Computed values

V2SSe3 (space group Pmn21), +3% biaxial strain in the (001) plane by HSE06 → calculated band gap Eg 0.00 eV
Gd2Mn2O7 (space group C2/m), -3.6% uniaxial strain along [100], other dimensions held by PBEsol → calculated band gap Eg 0.00 eV
SnCu2Pd2 (space group C2/m) by PBEsol → calculated band gap Eg 0.00 eV
Zn2MgSe3 (space group P-3m1) by PBEsol → calculated band gap Eg 0.00 eV
Cs2AgInCl6 double perovskite (space group Fm-3m) by GLLB-SC → calculated band gap Eg 2.30 eV
In7GaSe4S4 (space group P3m1), at 1 GPa by LDA → calculated band gap Eg 0.46 eV
Zn6S2Te3Se (space group P1) by r2SCANh → calculated band gap Eg 2.22 eV
Cu2Ga4S6IBr (space group P1), at 4.5 GPa by TASK → calculated band gap Eg 1.84 eV
GaBN2 (space group P3m1) by LDA → calculated band gap Eg 0.00 eV
Au8Pt (space group I4/mmm) by HSE06 → calculated band gap Eg 0.00 eV
YAl3N4 (space group R3m) by DD-r2SCANH → calculated band gap Eg 4.22 eV
ilmenite-type magnesium metagermanate by DD-RSH-CAM → calculated band gap Eg 7.82 eV [experiment: MgGeO3 (Pbca): optical gap 5.68 eV (polycrystal, 295 K, diffuse reflectance)]
Sn2Au2Sr (space group P4/nmm) by HISS+SOC → calculated band gap Eg 0.00 eV
C4H2N4S4 (space group C2/c), at 3 GPa by DD-RSH-CAM → calculated band gap Eg 5.43 eV
TlH2N (space group P21/m), +1.5% biaxial strain in the (001) plane by LDA (remark: doubtful: a label or description may not fit the structure that was computed) → calculated band gap Eg 0.65 eV
CHP5O3 (space group Cc) by evGW@r2SCAN → calculated band gap Eg 2.02 eV